Computed values

Task: estimate the HSE06 result for Sr4Ag4Te3SBr4 [I4mm, No. 107].
Answer: computed band gap 1.77 eV

Q: What does HSE12s give for SnSi2Ge3 (110) [Cmc21, No. 36] (H-capped slab of thickness 7.9 Å)?
A: The computed band gap is 1.99 eV.

Q: What does r2SCAN+rVV10 give for BaSr2CrF8 [P-1]?
A: The computed band gap is 2.63 eV.

Q: What does r2SCAN+SOC give for MgPtPdAl (110) [F-43m, No. 216] (8.7 Å thick layer)?
A: The computed band gap is 0.00 eV.

Q: What does HSE06 give for TiPd2In (110) [Fm-3m, No. 225] (6.7 Å thick layer)?
A: The computed band gap is 0.00 eV.

Task: estimate the HSE06 result for LaScNi2Ga2 (10-10) [P-3m1, No. 164] (7.4 Å thick layer).
Answer: computed band gap 0.00 eV

Task: estimate the HSE06 result for Ni3AuInBi (11-20) [P3m1, No. 156] (6.6 Å thick layer).
Answer: computed band gap 0.00 eV

Q: What does HSE06 give for Ta5Ni8 (10-11) [R-3m, No. 166] (4.1 Å thick layer)?
A: The computed band gap is 0.00 eV.

Task: estimate the WC result for ordered CaAl0.5Ga1.5B2O7 [R3, No. 146].
Answer: computed band gap 4.12 eV

Task: estimate the r2SCAN result for ordered Zr0.5Ti0.5O2 [P2/c, No. 13].
Answer: computed band gap 3.47 eV
Measurements on Zr0.5Ti0.5O2 (alloy, Pbcn) find a band gap of 3.65 eV (diffuse reflectance at room temperature).

Task: estimate the MS-PBEl result for AgPd5InSb [I4mm, No. 107].
Answer: computed band gap 0.00 eV

Task: estimate the LDA result for CaRhGa3 (100) [I4mm, No. 107] (12.6 Å thick layer).
Answer: computed band gap 0.00 eV

Task: estimate the r2SCAN result for ordered Zr2.5Ti0.5Zn2 (110) [P4/mmm, No. 123] (6.9 Å thick layer).
Answer: computed band gap 0.00 eV

Q: What does HSE12 give for the (010) surface of Ta2NbW3 [Cmmm] (13.6 Å film)?
A: The computed band gap is 0.00 eV.

Task: estimate the r2SCAN result for ordered Mg0.5Hg0.5Se0.25Te0.75 [Cm, No. 8] (remark: doubtful: the gap is so narrow that the bands may be crossed or inverted).
Answer: computed band gap 0.07 eV

Q: What does HSE12s give for Ta2VW3 (110) [P4/mmm, No. 123] (8.9 Å thick layer)?
A: The computed band gap is 0.00 eV.

Q: What does HISS give for Au7In6Sb2 (10-10) [P-3m1, No. 164] (7.9 Å thick layer)?
A: The computed band gap is 0.00 eV.

Task: estimate the HSE06 result for Pb2SnS3 [Immm, No. 71].
Answer: computed band gap 0.39 eV

Task: estimate the HSE06 result for RuCo2Pt2Al5 [Amm2, No. 38].
Answer: computed band gap 0.00 eV

Q: What does HSE06 give for Ti6GaC [R-3, No. 148]?
A: The computed band gap is 0.00 eV.

Q: What does HSE06 give for a (110)-oriented film of TiRuRhZn (with a thickness of about 9 Å)?
A: The computed band gap is 0.00 eV.

Task: estimate the HSE06 result for Ti6CrGa5 [Immm].
Answer: computed band gap 0.00 eV

Q: What does DD-r2SCANH give for BeCd3Se4 [P-43m]?
A: The computed band gap is 2.33 eV.

Q: What does SCAN0 give for Ra4Mg4SbP3H4 [P3m1, No. 156]?
A: The computed band gap is 3.36 eV.